Crystal, Space group, System, Functional, Remark, Result, measured
TiMoAlC, P-3m1, -, PET-OMat-S (machine-learned potential), without LO-TO splitting, highest Γ-point phonon frequency 655 cm⁻¹, -
MnP-type FeP, -, (001) in-plane biaxial strain of -1%, GGA-PBEsol, not the ground state, net magnetic moment μ 0.17 μB/atom, -
Cd3Bi2, "Pn-3m, no. 224", -, GGA-PBEsol, -, a 6.890 Å; D_calc 7.667 g/cc; nearest-neighbor distance averaged over all atoms 2.984 Å, -
RuAg2, "Fm-3m, no. 225", -, GGA-PBE, -, mean atomic volume 20.1 Å³ per atom, -
rock-salt ScN, Fm-3m, -, rev-vdW-DF2, -, mean atomic volume 11.4 Å³ per atom, volume = 10.94 Å³/atom (diffraction)
MnBr2, "C2/m, no. 12", at 3 gigapascals, rev-vdW-DF2, -, maximum distance from Mn to its first-shell neighbors 2.643 Å; volumetric strain -9.574 %, -
ordered Sn0.25Si0.25Ge0.5, "R3m, no. 160", -, GGA-PBEsol, -, D(E) averaged from about 0.2 eV below to about 0.2 eV above EF 0.062 states/eV per atom, -
Ir3Co7, P3m1, -, PET-OMat-S (machine-learned potential), -, mean atomic volume 12.3 Å³ per atom, -
ordered W0.8Mo0.2, "I4/mmm, no. 139", -, SCAN, -, theoretical band gap Eg 0.00 eV, -
Co2CS, Pmn21, -1% biaxial strain in the (010) plane, SevenNet-l3i5 (machine-learned potential), doubtful: it relaxed to a cell whose proportions differ from the given one's by over 8%, strain energy per atom 1.372 meV per atom; average in-plane stress (tensile positive) -2.001 GPa, -
TiCl3, -, atomically thin sheet, DFT-LDA, -, net magnetic moment μ 0.25 μB/atom, -
HfSnO4, Pmma, -1.5% biaxial strain in the (100) plane, PET-MAD-S 1.6 (machine-learned potential), -, mean atomic volume 19.9 Å³ per atom, -
PbMgSeTe, "P3m1, no. 156", -, PBE0@PBE, -, theoretical minimum direct band gap 3.072 eV, -
ordered Mg0.5Zn0.5O, "Fmm2, no. 42", -, HSE06@PBE, -, theoretical minimum direct band gap 3.605 eV, "Mg0.5Zn0.5O (alloy, P63mc): band gap = 4.5 eV (film)"
LaRh2InPb, "I4mm, no. 107", -, GGA-PBE, -, mean atomic volume 23.7 Å³ per atom, -
GaBNSb, "R3m, no. 160", at 3 gigapascals, GGA-PBE, -, D(E) averaged from about 0.2 eV below to about 0.2 eV above EF 0.122 states/eV per atom, -